Computed values

AgCdCl3 (C2/m) by hybrid DFT (HSE06) => theoretical band gap 3.4 eV
HfRhIrZn (F-43m, #216) by DFT (r2SCAN) => spectral position of the reflectivity minimum 410 nm, minimum reflectance of the dip 34 %
VNi2 (Cmcm, #63) by DFT (r2SCAN) (remark: metallic, and in good metals electrons carry most of the heat) => Pugh's ratio B/G 2.47, longitudinal wave speed cL 6.43 km s⁻¹, S-wave velocity VS 3.30 km s⁻¹, average elastic wave velocity vm 3.69 km s⁻¹, TD 491 K, minimum lattice contribution to the thermal conductivity 1.4 W m-1 K-1
RuNbO4 (I4_1md, #109), Ru-99 Mossbauer data by DFT (r2SCAN) => δ(Ru) relative to metallic Ru -0.49 mm/s, e²qQ for Ru 0.58 mm/s, EFG Vzz (Ru) 7.54 ×10²¹ V/m², ruthenium electric field gradient (EFG) asymmetry parameter 0.06
RhPb2 (I4/mcm, #140) by DFT (r2SCAN) => EFG Vzz (Rh) -2.15 ×10²¹ V/m², rhodium electric field gradient (EFG) asymmetry parameter 0.00, EFG Vzz (Pb) -22.5 ×10²¹ V/m², lead electric field gradient (EFG) asymmetry parameter 0.38
CuGaSe2 (P3m1, #156) by DFT (r2SCAN) => mean atomic volume 22 A^3/atom [lab value: CuGaSe2 (I-42d): volume 21.76 Å³/atom (293 K, diffraction)]
Sn3PSe2 (I4/mmm, #139) by r²SCAN+rVV10 => theoretical band gap 0.0 eV
Sr2LaTe3 (P-3m1) by r²SCAN+rVV10 => absorption cross section per particle volume (C_abs/V) for a small sphere immersed in water, 400 to 700 nm 4.2 μm²/μm³, absorption cross section per particle volume (C_abs/V) for a small sphere immersed in water, 700 to 1350 nm 15 μm²/μm³